Na$_{2}$PtSe$_{2}$ (sodium platinum selenide) (Cmc2$_{1}$) / HSE / computed lowest direct bandgap: 2.36 eV
mercury oxide (I4$_{1}$/acd) / r2SCAN+rVV10 / computed lowest direct bandgap: 1.67 eV
Ba$_{2}$AgReO$_{6}$ (barium silver rhenium oxide) (Fm-3m) / HSE / computed lowest direct bandgap: 2.37 eV
cuprous aluminum tetrabromide (P-42c) / HSE / computed lowest direct bandgap: 4.11 eV [experiment: optical gap 4.39 eV (powder, diffuse reflectance onset)]